Simulation summary

crystal & symmetry & lab value & functional & remark & E$_{form}$ [eV/atom] \\
\hline
TaRuNiCu & I$\bar{4}$m2 & - & r²SCAN & - & -0.17 \\
Cs6Ag3AuI2 & I4mm & - & r²SCAN & - & -0.63 \\
KScO$_2$ & P4/nmm & - & r2SCAN-L & - & -2.87 \\
CuPSe & Pnma & - & r²SCAN & - & -0.19 \\
Ti$_3$VC$_3$N & R3m & - & PBEsol & - & -1.10 \\
BaGa3Si & I4mm & - & MS0 & - & -0.34 \\
ordered In$_{0.2}$Ga$_{0.8}$Sb$_{0.6}$As$_{0.4}$ & R3m & - & PBEsol & - & -0.12 \\
BaZnAg$_3$ & I4mm & - & r2SCAN+SOC & - & -0.19 \\
CaLuS$_2$ & P4/mmm & - & r²SCAN & - & -2.24 \\
Ti$_6$CuTe$_2$ & P$\bar{6}$2m & - & HSE06 & - & -0.40 \\
AuSbSe$_2$ & R$\bar{3}$m & - & N12 & - & -0.04 \\
D0c Pt$_3$Al & - & Pt3Al (P4/mbm): formation enthalpy = -280 kJ/mol, or -0.7255 eV/atom (quoted from the de Boer 1988 and Pretorius 1991 compilations) & RPA@r2SCAN & - & -0.73 \\
AuZnAl$_4$ & I4$_1$/amd & - & PBEsol & - & -0.21 \\
Ag$_3$Y$_6$Al$_2$In & Immm & - & PET-OMat-S (machine-learned potential) & - & -0.40 \\
ScTa2Ru3 & P4/mmm & - & LAK & - & -0.63 \\
AlB4N5 & I-4 & - & PBEsol+D3 & doubtful: it includes the strain energy of another functional's geometry & -1.26 \\